The (100) surface of InAu2Sb (Pmmn) (8.7 Å film) was studied in r2SCAN (remark: doubtful: it includes the strain energy of another functional's geometry), where its surface energy per unit area equals 0.68 J m-2. Ga6AuY (No. 123) was studied in r2SCAN, where its electronic DOS in a window of about ±0.4 eV centered on the Fermi energy equals 0.240 states/eV per atom. Pd6SnTe2 (P31m) was studied in PBEsol, where its electronic DOS in a window of about ±0.4 eV centered on the Fermi energy equals 0.436 states/eV per atom. an In2PdSc(110) slab (No. 12) (4.5 Å film) was studied in r2SCAN+D3(BJ) (remark: doubtful), where its electronic DOS in a window of about ±0.2 eV centered on the Fermi energy equals 0.660 states/eV per atom. InHf5 (No. 123) was studied in MS-B86bl (remark: doubtful: it includes the strain energy of another functional's geometry), where its formation energy equals -0.07 eV atom⁻¹. Within PBEsol, ordered CdS0.4Se0.4Te0.2 (No. 8) is found to have a volume of 27.7 Å3/atom. Within PBEsol, a H atom occupying an O lattice site (H(O)) (next to 1 Ti) in Ti2ZrBa3O9 (No. 38) (1 in 18) (remark: doubtful) is found to have a cell spin magnetic moment of 0.363 Bohr magnetons and a largest local spin magnetic moment μ_spin of 0.125 Bohr magnetons. a Pt3Mg5(101) slab (No. 140) (11.7 Å film) was studied in r2SCAN, where its workfunction equals 3.68 eV. Within r2SCAN, CrTiLiKSe4 (No. 10) is found to have a volume of 21.8 Å3/atom. Within r2SCAN, stannite HgCu2GeS4 is found to have a volume of 19.9 Å3/atom. Measurements on it find a volume of 19.84 Å³/atom (diffraction). Ga2AlAgBa (No. 5) was studied in r2SCAN, where its a-axis length equals 6.292 Å, its lattice parameter b equals 11.55 Å, its unit-cell edge length c equals 4.439 Å, its mass per unit volume equals 5.960 g/cm³, its average nearest-neighbor distance equals 2.822 Å and its Ga–neighbour distance averaged over the 4 closest atoms equals 2.689 Å. Within r2SCAN, a neutral K-on-La antisite in KLaFe2O6 (P4/mmm) (40-atom cell) (remark: doubtful) is found to have a cell spin magnetic moment of 30.3 Bohr magnetons.